Simulation summary

When tetragonal Ge₂CO₂ in I4̄m2 (+1% biaxial strain in the (001) plane) is calculated with SevenNet-l3i5+D3(BJ) (machine-learned potential) (remark: doubtful: it relaxed to a cell whose proportions differ from the given one's by over 8%; without LO-TO splitting), the highest phonon wavenumber at q = 0 (without LO–TO splitting) is 683 1/cm.
When monoclinic KTlH₄N₂ in Pm is calculated with PET-OMat-S (machine-learned potential) (remark: without LO-TO splitting), the highest phonon wavenumber at q = 0 (without LO–TO splitting) is 3388 1/cm.
When TaWCrN3 in P-6 is calculated with MACE-MPA-0 (machine-learned potential) (remark: without LO-TO splitting), the highest phonon wavenumber at q = 0 (without LO–TO splitting) is 585 1/cm.
We ran r2SCAN on Ge3As4 in I-43d (remark: without LO-TO splitting) and found that its highest phonon wavenumber at q = 0 (without LO–TO splitting) is 267 1/cm.
We ran MACE-MPA-0+D3(BJ) (machine-learned potential) on cubic LiBiHfTiO₆ in F4̄3m (remark: without LO-TO splitting) and found that its highest phonon wavenumber at q = 0 (without LO–TO splitting) is 891 1/cm.
We ran SevenNet-0 (machine-learned potential) on tetragonal barium zirconium telluride Ba₃Zr₂Te₇ in I4/mmm (remark: without LO-TO splitting) and found that its highest phonon wavenumber at q = 0 (without LO–TO splitting) is 159 1/cm.
When orthorhombic titanium orthosilicate in Cmmm is calculated with BLYP (remark: without LO-TO splitting), the highest phonon wavenumber at q = 0 (without LO–TO splitting) is 813 1/cm.
Experimentally, HfO2 (P21/c) has a highest zone-centre phonon of 773 cm⁻¹ (Raman scattering). When anatase hafnia is calculated with PBEsol (remark: without LO-TO splitting), the highest phonon wavenumber at q = 0 (without LO–TO splitting) is 652 1/cm.
Experiment gives GaN (P63mc) at ambient pressure a highest zone-centre phonon of 692 cm⁻¹ (300 K, inelastic x-ray scattering). We ran GFN1-xTB (tight binding) on wurtzite gallium nitride (at 2.5 GPa) (remark: without LO-TO splitting) and found that its highest phonon wavenumber at q = 0 (without LO–TO splitting) is 478 1/cm.
We ran PET-OMAD-S (machine-learned potential) on Ga5NSb4 in P4/mmm (remark: without LO-TO splitting) and found that its highest phonon wavenumber at q = 0 (without LO–TO splitting) is 646 1/cm.
When trigonal sodium lithium hydride NaLi₂H₃ in P3̄m1 is calculated with PBEsol (remark: without LO-TO splitting), the highest phonon wavenumber at q = 0 (without LO–TO splitting) is 1002 1/cm.
We ran r2SCAN on LiAg2Sb in Fm-3m (remark: without LO-TO splitting) and found that its highest phonon wavenumber at q = 0 (without LO–TO splitting) is 228 1/cm.
When Ruddlesden-Popper Sr₂ZrO₄ in I4/mmm is calculated with PBEsol (remark: without LO-TO splitting), the highest phonon wavenumber at q = 0 (without LO–TO splitting) is 599 1/cm.
We ran SevenNet-l3i5 (machine-learned potential) on tetragonal intermetallic NbAl in P4/mmm (remark: without LO-TO splitting) and found that its highest phonon wavenumber at q = 0 (without LO–TO splitting) is 256 1/cm.
We ran RPBE on B2 CoGa in Pm-3m (-3.6% uniaxial strain along [110]) (remark: without LO-TO splitting) and found that its highest phonon wavenumber at q = 0 (without LO–TO splitting) is 234 1/cm.
When CoCu in Pm-3m is calculated with EAM (force field) (remark: without LO-TO splitting), the highest phonon wavenumber at q = 0 (without LO–TO splitting) is 260 1/cm.